Computed values

Crystal & Space group & System & observed & Functional & Remark & Result \\
\hline
tetragonal ordered Ta$_{0.5}$Nb$_{0.5}$Ir$_2$Al$_3$ & #139 & - & - & HISS & - & mean atomic volume 14 Å^3/atom \\
tetragonal NbV$_2$Au$_3$ & #123 & in the NbV$_2$Rh$_3$ lattice & - & rVV10 & - & D(E) averaged from about 0.2 eV below to about 0.2 eV above E$_F$ 0.993 states/eV per atom \\
cubic ordered In$_{0.75}$Ga$_{0.25}$ & #221 & - & - & SCAN & - & mean atomic volume 24 Å^3/atom \\
orthorhombic IrPdSi$_2$ & #26 & - & - & PET-OMat-S (machine-learned potential) & - & bulk modulus B 177 GPa \\
cubic BaSrCaSeO$_6$ & #216 & - & - & HSE & - & mean atomic volume 13 Å^3/atom \\
orthorhombic CrC & #63 & in the CrB lattice & - & GGA-PBEsol & - & D(E) averaged from about 0.2 eV below to about 0.2 eV above E$_F$ 0.761 states/eV per atom; avg. Fermi velocity v$_F$ 3.116 10⁵ m/s \\
CdZn3Se4 & R3m & - & - & GGA-PBEsol & without LO-TO splitting & maximum zone-center phonon frequency (no LO-TO splitting) 234 1/cm \\
triclinic Na$_2$LiInBr$_2$Cl$_4$ & #1 & - & - & r²SCAN & without LO-TO splitting & maximum zone-center phonon frequency (no LO-TO splitting) 270 1/cm \\
hexagonal TiRuAl & #189 & - & - & optB86b-vdW & - & D(E) averaged from about 0.2 eV below to about 0.2 eV above E$_F$ 0.929 states/eV per atom \\
orthorhombic VSi$_2$ & #63 & in the TiSi$_2$ lattice & - & PBEsol+DMFT & - & largest long-lived d-shell local moment in the paramagnetic state 0.272 Bohr magnetons; largest instantaneous d-electron local moment 1.864 Bohr magnetons; mass enhancement m*/m 1.263 \\
L12 ZrAl$_3$ & #221 & 12 GPa & ZrAl3 (I4/mmm) at ambient pressure: volume 17.34 Å³/atom (diffraction) & GGA-PBEsol & - & mean atomic volume 15 Å^3/atom \\
Rb$_{2}$Ga$_{2}$SiGe & P-6m2, no. 187 & - & - & LDA & - & lowest zone-center optical phonon frequency (negative if imaginary) 43.77 1/cm \\
Ga3AlAsSb3 & Pmm2 & - & - & mBEEF & - & calculated bandgap 0.5 eV \\
monoclinic ordered Cd$_{0.4}$Hg$_{0.4}$Zn$_{0.2}$Se & #8 & +0.75% (001) biaxial strain & - & Stillinger-Weber (force field) & without LO-TO splitting & maximum zone-center phonon frequency (no LO-TO splitting) 300 1/cm \\
tetragonal Be$_4$CdS$_5$ & #119 & - & - & PBEsol0 & - & calculated direct band gap 4.433 eV \\
monoclinic ordered Ga$_{0.5}$Al$_{0.5}$N & #8 & ε_[100] = +2.25%, uniaxial & - & r²SCAN & - & mean atomic volume 11 Å^3/atom \\
hexagonal VW$_2$N$_3$ & #190 & - & - & GGA-PBEsol & - & formation energy per atom -0.7 eV per atom \\
cubic CsK$_3$AuCl$_3$ & #221 & - & - & GGA-PBEsol & - & energy of mixing ΔE$_{mix}$ (reference states: K$_4$AuCl$_3$ and Cs$_4$AuCl$_3$, both in space group Pm$\bar{3}$m) 25.27 meV atom⁻¹; polycrystalline Poisson's ratio ν (Hill average) 0.290; polycrystalline P-wave velocity 2.807 km/s; polycrystalline transverse sound velocity 1.526 km/s; Debye temperature from elastic constants 154.5 K \\
orthorhombic SbF$_3$ & #40 & - & a = 7.26, b = 7.46, c = 4.95 Å (diffraction, on the paper's own axes) & HSE06+D3 & doubtful: two programs disagree under rVV10 & lattice parameter c 5.012 Å \\
MgLiVO4 & Cmcm & - & - & r²SCAN & without LO-TO splitting & maximum zone-center phonon frequency (no LO-TO splitting) 919 1/cm \\
orthorhombic K$_2$PdS$_2$ & #36 & - & - & revPBE0 & - & mean atomic volume 26 Å^3/atom \\
tetragonal TlPbI$_3$ & #140 & - & - & GGA-PBEsol & - & directional harmonic mean hole mass ⟨1/m$_h$*⟩⁻¹ 0.200 m0 \\
Mg6Ga3Si2Ge & C2 & -2.4% biaxial strain in the (001) plane & - & HSE & - & mean atomic volume 19 Å^3/atom \\
AgGa3As2Te2 & P-4m2 & - & - & PET-OMat-S (machine-learned potential) & - & mean atomic volume 28 Å^3/atom \\